{"formula": "L12 CrPt₃", "sg": "No. 221", "xc": "SCAN", "net spin moment [μB/atom]": 0.77, "measured": "saturation moment per atom 0.63 μB (spontaneous magnetization)"}
{"formula": "Nb₃AlC", "sg": "No. 221", "xc": "hybrid DFT (HSE06)", "theoretical band gap [eV]": 0.00}
{"formula": "anti-CdCl2-type Y₂C", "case": "+1.5% shear strain between [11-20] and [1-100]", "xc": "hybrid DFT (HSE06)", "D(E) averaged from about 0.2 eV below to about 0.2 eV above E_F [states/eV per atom]": 0.564, "⟨v_F⟩ [10⁵ m/s]": 2.259, "E(ε) − E(0) [meV atom⁻¹]": 0.954, "shear stress σ_s [GPa]": 0.884}
{"formula": "thortveitite (Sc2Si2O7)", "sg": "C2/m", "case": "-1.5% biaxial strain in the (100) plane", "xc": "rigid-ion Morse (force field)", "E(ε) − E(0) [meV atom⁻¹]": 5.140, "average in-plane normal stress (+ tensile, − compressive) [GPa]": -4.760}
{"formula": "BaCaCu4In2", "sg": "Pmm2", "xc": "AM05", "remark": "doubtful: it includes the strain energy of another functional's geometry", "energy relative to the composition-weighted average of CaCu₂In and BaCu₂In in their Pmma forms [meV atom⁻¹]": 34.58}
{"formula": "Cd₃ZnS₂Te₂", "sg": "No. 156", "xc": "hybrid DFT (HSE06)", "cell volume per atom [Å3/atom]": 28.7}
{"formula": "LaCuAl₂Ga", "sg": "No. 107", "case": "-1.5% biaxial strain in the (001) plane", "xc": "rMS-RPBEl", "D(E) averaged from about 0.2 eV below to about 0.2 eV above E_F [states/eV per atom]": 0.268, "E(ε) − E(0) [meV atom⁻¹]": 3.874, "average in-plane normal stress (+ tensile, − compressive) [GPa]": -2.052}
{"formula": "KInTe₂", "sg": "No. 140", "xc": "DFT (LDA)", "theoretical smallest valence-to-conduction band gap at the same k-point [eV]": 1.035}
{"formula": "Zr2InN", "sg": "R3m", "xc": "DFT (r2SCAN)", "softest optical mode frequency at q = 0 (negative if unstable) [1/cm]": 84.64}
{"formula": "SrCu₄P₂", "sg": "No. 166", "case": "on the lattice of BaCu4P2", "xc": "DFT-PBEsol", "remark": "without LO-TO splitting", "highest phonon wavenumber at q = 0 (without LO–TO splitting) [1/cm]": 269}
{"formula": "GaBr₂I", "sg": "No. 2", "case": "at 8 GPa", "xc": "HSE06+D3", "a [Å]": 6.344, "lattice parameter b [Å]": 6.268, "cell length c [Å]": 7.053, "mass per unit volume [g cm⁻³]": 5.690, "mean NN distance [Å]": 2.330, "shortest center-to-vertex distance in the Ga coordination polyhedron [Å]": 2.252}
{"formula": "NbZn₂Ag", "sg": "No. 123", "case": "on the lattice of NbAu2Ag", "xc": "DFT (r2SCAN)", "theoretical band gap [eV]": 0.00}
{"formula": "ZnSe", "sg": "No. 194", "xc": "RPA@r²SCAN", "E − E_ZB [meV atom⁻¹]": 307.8}
{"formula": "L12 Pt₃Cd", "case": "on the lattice of Pt3In", "xc": "DFT (LDA)", "remark": "without LO-TO splitting", "highest phonon wavenumber at q = 0 (without LO–TO splitting) [1/cm]": 192}
{"formula": "Ca₂GaAl", "sg": "No. 63", "xc": "PET-OMAD-S (machine-learned potential)", "bulk modulus [GPa]": 41}
{"formula": "SnPtS₄", "sg": "No. 74", "xc": "DFT-PBEsol", "formation energy per atom [eV atom⁻¹]": -0.45}
{"formula": "PdCuAsO", "sg": "No. 129", "xc": "DFT-PBEsol", "cell volume per atom [Å3/atom]": 16.2}
{"formula": "K2AgSb", "sg": "Cmcm", "case": "-2.25% uniaxial strain along [100]", "xc": "DFT (r2SCAN)", "E(ε) − E(0) [meV atom⁻¹]": 2.128, "axial stress under uniaxial loading (tensile positive) [GPa]": -0.902}
{"formula": "Cd2SnS3", "sg": "P-3m1", "case": "on the lattice of Pb2SnS3", "xc": "DFT-PBEsol", "remark": "doubtful: the gap is so narrow that the bands may be inverted", "electron effective mass m* [m_e]": 0.21}
{"formula": "FrMnBr2Cl", "sg": "Cmcm", "xc": "DD-PBE0", "remark": "not the ground state", "maximum spin magnetic moment on a single atom [μB]": 4.620}
{"formula": "FeAu₇", "sg": "No. 225", "xc": "DFT-PBEsol", "remark": "not the ground state; without LO-TO splitting", "highest phonon wavenumber at q = 0 (without LO–TO splitting) [1/cm]": 163}
{"formula": "AlScO₃", "sg": "No. 11", "xc": "hybrid DFT (HSE06)", "theoretical band gap [eV]": 6.28}
{"formula": "ScNi₄In", "sg": "No. 216", "xc": "HISS", "cell volume per atom [Å3/atom]": 13.2}
{"formula": "K2Tl3InI6", "sg": "C2", "xc": "hybrid DFT (HSE06)", "remark": "doubtful", "electron effective mass m* [m_e]": 0.47}
{"formula": "Zn₂SiGeN₄", "sg": "No. 7", "xc": "DFT (r2SCAN)", "relative permittivity ε_r (electronic contribution, averaged over directions)": 5.102, "directionally averaged long-wavelength refractive index": 2.259}
{"formula": "Ta2Si", "sg": "I4/mcm", "case": "+2.4% biaxial strain in the (110) plane", "xc": "PET-OMAD-S (machine-learned potential)", "E(ε) − E(0) [meV atom⁻¹]": 17.79, "average in-plane normal stress (+ tensile, − compressive) [GPa]": 7.197}
{"formula": "HgCdSSe", "sg": "P63mc", "xc": "PET-OMat-S (machine-learned potential)", "formation energy per atom [eV atom⁻¹]": -0.38}
{"formula": "2H-WS₂", "sg": "No. 194", "xc": "GFN1-xTB (tight binding)", "remark": "doubtful: it relaxed to a cell whose proportions differ from the given one's by over 8%", "theoretical smallest valence-to-conduction band gap at the same k-point [eV]": 2.148, "measured": "smallest direct gap 2.0 eV (300 K, A exciton transition energy, exciton binding not added)"}
{"formula": "RbC", "sg": "No. 189", "case": "on the lattice of CsC", "xc": "DFT-PBEsol", "theoretical band gap [eV]": 3.31}
{"formula": "BiSe₂", "sg": "No. 2", "xc": "SCAN+rVV10", "formation energy per atom [eV atom⁻¹]": -0.21}
{"formula": "W3Ru", "sg": "Immm", "xc": "SevenNet-l3i5 (machine-learned potential)", "formation energy per atom [eV atom⁻¹]": 0.12}
{"formula": "Pb₂SeTe", "sg": "No. 59", "xc": "DFT-PBEsol", "cell volume per atom [Å3/atom]": 31.3}